Computed values

Re3As in Pm-3n, no spin by GGA-PBE -> volume 15 Å³ per atom
intermetallic NbTc2Al in Fm-3m, #225 by r²SCAN -> density 8.73 g/cm³, energy above competing phases 42 meV/atom, cohesive energy 6.05 eV/atom, states at Fermi level 0.90 per eV per atom
lanthanum niobium molybdenum sulfide (La3Nb3Mo7S23) in C2/m, #12 by r2SCAN+rVV10 -> energy of formation -1.4 eV per atom
yttrium iron oxide (YFeO4) in I41/amd, #141 by GGA-PBE -> volume 13 Å³ per atom
fluorite-type CuAl2 in Fm-3m by GGA-PBE -> bulk modulus 97 GPa [measured: CuAl2 (I4/mcm): bulk modulus = 117 GPa (powder, equation of state fit)]
rubidium nickel iron oxide (Rb2NiFeO4) in I-4, #82 by r2SCAN+U -> energy of formation -1.5 eV per atom
K3CrO7C2 in Cmmm, #65 by r2SCAN+U -> energy of formation -1.9 eV per atom
cerium iridium germanide (CeIr2Ge2) in P4/nmm, #129 by LDA -> volume 17 Å³ per atom [measured: volume = 18.14 Å³/atom (diffraction)]
double perovskite ScSr2SbO6 in P21/c, #14 by DD-r2SCANH with spin-orbit coupling -> excess of the least direct gap over the band gap by DD-r2SCANH 0.00 eV
iron nickel beryllium silicide (FeNiBe2Si) in I4mm, #107 by r²SCAN -> shear modulus 126 GPa, Young's modulus 313 GPa
thallium copper gold oxide (TlCuAuO4) in C2/c, #15 by r²SCAN -> net moment 0.0 μB per atom
strontium cadmium chloride (Sr3CdCl8) in R-3m, #166 by vdW-DF3-opt2 -> volume 29 Å³ per atom
monoclinic double perovskite TaGdSr2O6 by r²SCAN -> energy of formation -3.4 eV per atom
sodium fluoride (NaF) in P63/mmc, #194 by r²SCAN -> net moment 0.0 μB per atom
TiOI in Pmmn, #59 by r2SCAN+rVV10 (remark: the magnetic order is undecided) -> largest atomic moment 0.69 μB, magnetisation 0.18 T, size of the spin polarisation at Fermi level 100 %, lead of parallel spins over the best other order 1 meV per magnetic atom
manganese iron titanium oxide (Mn2Fe3Ti3O12) in P1, #1 by r2SCAN+U -> net moment 0.0 μB per atom
CsLi2TaS4 in Ama2 by HSE -> calculated band gap 3.7 eV
K2AgP in Cmcm by HSEsol -> energy of formation -0.4 eV per atom
yttrium cobalt nickel antimonide (Y4CoNi3Sb4) in P-43m, #215, double counting: fixed, kelvin: 600 by PBEsol+DMFT at 600 K with a fixed double counting -> magnetic ions' share of the states at the poorer edge of the gap by DMFT, taken as 0 if there is no gap or a wide band sets it 0.0 %
intermetallic NiAl3 in Cmcm, #63 by GGA-PBE -> net moment 0.0 μB per atom
intermetallic LaCuPb in P63mc, #186 by r²SCAN -> volume 25 Å³ per atom
cesium zinc bromide (Cs3ZnBr5) in I4/mcm, #140 by HSE -> calculated least direct gap 5.08 eV
lithium neodymium antimonide (Li3NdSb2) in P-3m1, #164 by GGA-PBE (remark: 4f moments left out) -> net moment 0.0 μB per atom
chromium oxide (CrO) in Pm-3m, #221 by r2SCAN+U -> energy of formation -1.6 eV per atom